BaIr (P63/mmc, no. 194) / PBEsol, from the Fermi surface / mean intraband plasma frequency: 4.97 eV
La2Os2I (P63/mmc, no. 194) / r2SCAN+rVV10, from the Fermi surface / mean intraband plasma frequency: 2.22 eV
Pd2Ga (Pnma, no. 62) / r2SCAN+rVV10, from the Fermi surface / mean intraband plasma frequency: 4.75 eV
Li2MnP2 (P-3m1, no. 164) / r2SCAN, from the Fermi surface / mean intraband plasma frequency: 2.19 eV
CaZn2 (Imma, no. 74) / r2SCAN+rVV10, from the Fermi surface / mean intraband plasma frequency: 4.67 eV
Cu3Au-type Ni3Sn / PBE, from the Fermi surface / mean intraband plasma frequency: 1.56 eV
ZrIr3B (Pm-3m) / r2SCAN, from the Fermi surface / mean intraband plasma frequency: 0.91 eV
Ta2RePd2 (I4/mmm) / r2SCAN, from the Fermi surface / mean intraband plasma frequency: 4.06 eV
Y4RuGa (P21/m, no. 11) / r2SCAN, from the Fermi surface / mean intraband plasma frequency: 2.03 eV
Nb13Pt3 (Fm-3, no. 202) / r2SCAN, from the Fermi surface / mean intraband plasma frequency: 2.52 eV
delta-tantalum(III) nitride (Fm-3m, no. 225) / r2SCAN, from the Fermi surface / mean intraband plasma frequency: 10.51 eV
Rb2Au2Cd (Immm, no. 71) / r2SCAN, from the Fermi surface / mean intraband plasma frequency: 4.74 eV
Ta2V3Ga (P63/mmc, no. 194) / r2SCAN, from the Fermi surface / mean intraband plasma frequency: 3.46 eV
LaPtH3 (Cmcm, no. 63) / r2SCAN+rVV10, from the Fermi surface / mean intraband plasma frequency: 4.67 eV
Sc5Zr3In4N4 (P3m1, no. 156) / r2SCAN, from the Fermi surface / mean intraband plasma frequency: 3.72 eV
eta-diiron carbide / r2SCAN, from the Fermi surface / mean intraband plasma frequency: 3.86 eV
La3NiN (Pnma) / PBEsol, from the Fermi surface / mean intraband plasma frequency: 2.02 eV
La5Ru2 (C2/c, no. 15) / r2SCAN, from the Fermi surface / mean intraband plasma frequency: 1.91 eV
PtIrSe4 (P2/m, no. 10) / r2SCAN, from the Fermi surface / mean intraband plasma frequency: 3.73 eV
LaRu (Pnma, no. 62) / r2SCAN, from the Fermi surface / mean intraband plasma frequency: 1.64 eV
Sc2Fe2Ge2C (C2/m, no. 12) / r2SCAN, from the Fermi surface / mean intraband plasma frequency: 2.52 eV
Lu2Ni2Al (Immm, no. 71) / r2SCAN, from the Fermi surface / mean intraband plasma frequency: 4.29 eV
CaPdAl (Cmcm, no. 63) / r2SCAN, from the Fermi surface / mean intraband plasma frequency: 5.11 eV
Cs2Au2Cl5 (P-1) / r2SCAN, from the Fermi surface / mean intraband plasma frequency: 2.10 eV
PaIrGa2 (Cmcm, no. 63) / PBEsol, from the Fermi surface / mean intraband plasma frequency: 1.60 eV
LaCo3Ni2 (P6/mmm, no. 191) / r2SCAN, from the Fermi surface / mean intraband plasma frequency: 4.29 eV
SrCu (Cmcm) / r2SCAN, from the Fermi surface / mean intraband plasma frequency: 4.31 eV
ordered Ta0.5Nb2.5Te2 (Cmmm, no. 65) / r2SCAN+rVV10, from the Fermi surface / mean intraband plasma frequency: 4.10 eV
antiperovskite Mn3InN (Pm-3m) / r2SCAN, from the Fermi surface / mean intraband plasma frequency: 4.32 eV
LuNiIrB (P3212, no. 153) / PBE, from the Fermi surface / mean intraband plasma frequency: 1.90 eV
Ti3Mo2Si3C (P63/mcm) / r2SCAN, from the Fermi surface / mean intraband plasma frequency: 3.52 eV
orthorhombic CuS (Cmcm) / r2SCAN+rVV10, from the Fermi surface / mean intraband plasma frequency: 3.45 eV [measured: CuS (P63/mmc): plasma energy = 4.5 eV (nanostructure, Drude fit)]